DFT results

| compound | symmetry | case | method | remark | result | experiment |
|---|---|---|---|---|---|---|
| ReWS₄ | P3̄m1 | - | rev-vdW-DF2 | - | DOS within ~0.4 eV of E_F 0.528 states/eV per atom | - |
| PtSn₃S₈ | P3̄m1 | - | LDA | doubtful: it includes the strain energy of another functional's geometry | E_form -0.5 eV atom⁻¹ | - |
| alpha-Ta2C | P-3m1 | -1.5% biaxial strain in the (10-10) plane | SCAN | - | DOS within ~0.2 eV of E_F 0.234 states/eV per atom | - |
| W₂Ba₃O₉ | R3̄m | at 1.5 GPa | HSE06 | - | computed energy gap 4.2 eV | - |
| cobalt phosphosulfide | P2₁/c | - | r²SCAN | - | strong optical absorption onset E_onset at 10 μm⁻¹ 1.595 eV; reflectance R at λ = 589 nm 46.58 %; 589 nm refractive index 4.769; extinction coefficient k at 589 nm 1.559; 193 nm refractive index 1.812; extinction coefficient k at 193 nm 2.309 | - |
| Al5InP2As4 | P3m1 | - | DD-r2SCANH | - | computed minimum direct energy gap 2.286 eV | - |
| W2VSe4Te2 | P3m1 | - | r2SCAN+D3(BJ) | - | E_form -0.5 eV atom⁻¹ | - |
| tricalcium tungstate | Fm3̄m | at 3 GPa | B3LYP | - | computed energy gap 4.6 eV | Ca3WO6 (P21/c) at ambient pressure: band gap = 3.6 eV (powder, diffuse reflectance) |
| Ta3B4 | Immm | - | rSCAN | doubtful: it includes the strain energy of another functional's geometry | E_form -0.8 eV atom⁻¹ | - |
| A15 Nb₃Si | - | ε_[001] = +0.8%, uniaxial | LDA | - | DOS within ~0.2 eV of E_F 1.350 states/eV per atom | - |
| Fe₅Pt₆Co | Cmmm | at 2.5 GPa | PBEsol | - | average volume per atom 13 A^3/atom | - |
| Ba3As2N | P-62m | - | PBEsol | without LO-TO splitting | highest optical phonon frequency at Γ 583 cm⁻¹ | - |
| CaZnO2 | Pmmn | - | PBEsol | - | lowest optical phonon frequency at Γ (imaginary shown as negative) -128.4 cm⁻¹ | - |
| Zr2GeC MAX phase | P63/mmc | +0.75% biaxial strain in the (0001) plane | r²SCAN | - | (0001) out-of-plane strain -0.545 % | - |
| NaSeO₄ | P1̄ | - | r²SCAN | - | electron band mass 1.04 m_e | - |
| InAlCdS₂Te₂ | C2 | - | PBEsol | - | computed minimum direct energy gap 1.098 eV | - |
| Pd2SeS3 | P21 | -0.8% biaxial strain in the (001) plane | r2SCAN+rVV10 | - | longest Se–X distance (X = first-shell neighbor) 2.428 angstrom; (001) out-of-plane strain 1.505 % | - |
| ordered Mg₀.₄Zn₀.₆S₀.₄Te₀.₆ | R3m | - | PET-MAD-S 1.6 (machine-learned potential) | without LO-TO splitting | highest optical phonon frequency at Γ 333 cm⁻¹ | - |
| CdCu₇ | Fm3̄m | - | SevenNet-0 (machine-learned potential) | without LO-TO splitting | highest optical phonon frequency at Γ 245 cm⁻¹ | - |
| POF | P2₁ | ε_[001] = +3.6%, uniaxial | HSE06+D3 | doubtful: the cell may not be fully relaxed | electron band mass 1.39 m_e | - |
| ordered Cd₀.₇₅Zn₀.₂₅Se₀.₆₂₅Te₀.₃₇₅ | P3m1 | - | Stillinger-Weber (force field) | - | C44 22.66 GPa; Hill-averaged Poisson ratio 0.290; longitudinal sound velocity v_l (polycrystalline) 3.820 km s⁻¹; speed of sound (shear waves, polycrystal) 2.077 km s⁻¹; elastic-constant Debye temperature T_D 225.8 K | - |
| AuPd₂Te₆ | P3̄1m | - | vdW-DF | - | DOS within ~0.2 eV of E_F 0.528 states/eV per atom | - |
| ordered MgHf₀.₅Zr₀.₅RhGa | P4̄m2 | - | PET-OMat-S (machine-learned potential) | - | incompressibility 116 GPa | - |
| beta-silver aluminum oxide | - | under biaxial strain of -1% in the (001) plane | PBEsol | - | average volume per atom 12 A^3/atom | unstrained AgAlO2 (Pna21): volume = 12.73 Å³/atom (diffraction) |